1. copper sulfate [F-43m], under 1.5 GPa pressure: DFT (PBEsol) net magnetic moment 0.2 μB per atom
2. TaVSn2S6TeSe [P3m1], +1.6% biaxial strain parallel to (0001): r2SCAN meta-GGA net magnetic moment 0.1 μB per atom
3. zinc cadmium tin oxide Zn2Cd3Sn3O8 [C2]: r2SCAN meta-GGA volume 15 Å³ per atom
4. magnesium zinc selenide MgZnSe2 [R3m]: DFT (PBEsol) lowest optical phonon at the zone centre (negative if imaginary) 50.71 cm⁻¹
5. antifluorite Na2Se [Fm-3m]: r²SCAN+D4 volume 26 Å³ per atom [measured: volume 26.31 Å³/atom (diffraction)]
6. Fe5Pt3Ni2 intermetallic [P4/mmm], under uniaxial strain of +0.75% in the [100] direction: PET-OMat-S (machine-learned potential) energy relative to the unstrained cell 0.621 meV/atom, uniaxial stress, positive in tension 1.870 GPa
7. hafnium titanium tin sulfide Hf2TiSnS8, 2D form, isotropic in-plane strain of +3.2%: r2SCAN meta-GGA calculated band gap 1.1 eV
8. LuGaPAs [Pmm2]: DFT (PBEsol) (remark: without LO-TO splitting) highest zone-center phonon frequency 313 cm⁻¹
9. lead aluminum hafnium oxide PbAl2HfO6 [I-42m], under 20 GPa pressure: PET-MAD-S 1.6 (machine-learned potential) volume 9 Å³ per atom
10. Co2PI [P-6m2]: SevenNet-0 (machine-learned potential) volume 17 Å³ per atom
11. Mn3Co3AsP2 [P-62m]: PET-OMat-S (machine-learned potential) shear modulus (Hill average) 76.36 GPa, Young's modulus (Hill average) 199.0 GPa, elastic constant C11 267.3 GPa, elastic constant C12 105.0 GPa, elastic constant C13 127.1 GPa, elastic constant C33 263.6 GPa
12. CuAu-ordered InGaSb2: PBE+D4 volume 32 Å³ per atom
13. ruthenium nickel silicide RuNiSi4 [R-3m]: DFT-LDA (remark: doubtful: it includes the strain energy of another functional's geometry) formation energy -0.4 eV per atom
14. zirconium titanium nitride ZrTi3N4 [I4/mmm]: DFT (PBEsol) density of states within about 0.4 eV of the Fermi level 0.422 states/eV per atom, energy relative to the P4/mmm order 5.729 meV/atom
15. K2Na2OCl2 [I4/mmm]: DFT (PBEsol) (remark: doubtful) hole mass (harmonic mean over directions) 1.450 m_e
16. Zr4HgGeC2 [P-6m2]: PW91 density of states within about 0.2 eV of the Fermi level 0.472 states/eV per atom